DFT results

We ran PBE+D4 on Al2SeTe (R3m, no. 160) and found that its bulk modulus K is 29 GPa.
We ran optB88-vdW on Ge7C (C2/m) and found that its density of electronic states g(E) within roughly 0.4 eV on either side of the Fermi level is 0.117 states/eV per atom.
We ran GFN1-xTB (tight binding) on Al7PAs6 (Imm2) (+1% biaxial strain in the (001) plane) and found that its average volume per atom is 21.8 Å³ per atom.
When AsGa3P2 (Imm2, no. 44) is calculated with DFT (PBEsol), the theoretical density is 4.580 g/cm3, the mean nearest-neighbour distance is 2.368 Å, the a-axis lattice constant is 3.899 Å, the lattice constant b is 11.69 Å, the lattice parameter c is 5.506 Å and the average Ga-site bond length (4 nearest neighbors) is 2.387 Å.
We ran WC on CoCu (P-6m2, no. 187) (-0.8% (10-10) biaxial strain) and found that its magnetization M is 0.79 μB/atom.
We ran DFT (PBE) on WTaSeTe3 (P3m1) and found that its theoretical E_gap is 0.00 eV.
We ran PBE+D3 on hexagonal cadmium sulphide and found that its elastic stiffness constant C33 is 86.63 GPa, its elastic stiffness constant C44 is 12.30 GPa, its Poisson's ratio (Hill) is 0.384, its polycrystalline longitudinal elastic wave velocity vl is 4.064 km/s, its vt (polycrystal) is 1.761 km/s and its Debye temperature derived from elastic moduli is 201.7 K. As measured, CdS (P63mc) has a C33 of 93.6 GPa, a C44 of 15.04 GPa (wurtzite), a Poisson's ratio of 0.364 (isotropic average of measured elastic constants), a longitudinal speed of sound of 4.5 km/s (300 K), a transverse speed of sound of 1.76 km/s and a Debye temperature of 219 K.
When Ga5P2As3 (Imm2) (+2% uniaxial strain along [010], other dimensions held) is calculated with DFT (PBEsol), the strain energy per atom is 3.635 meV atom⁻¹ and the uniaxial normal stress (compression negative) is 2.807 GPa.
When CuPt-ordered AsGa2P (R3m, no. 160) is calculated with DFT (PBEsol), the average volume per atom is 21.8 Å³ per atom.
When InN6Sc2Y3 (Cm, no. 8) is calculated with DFT (PBEsol), the smallest first-neighbour distance of nitrogen is 2.256 Å and the longest N bond length in the first coordination shell is 2.431 Å.
When a two-dimensional crystal of I2Te2Y is calculated with HSE06 hybrid DFT, the electron affinity (EA) is 4.41 eV.
When As3Ga4 (R-3m, no. 166) is calculated with DFT (PBEsol), the average volume per atom is 18.9 Å³ per atom.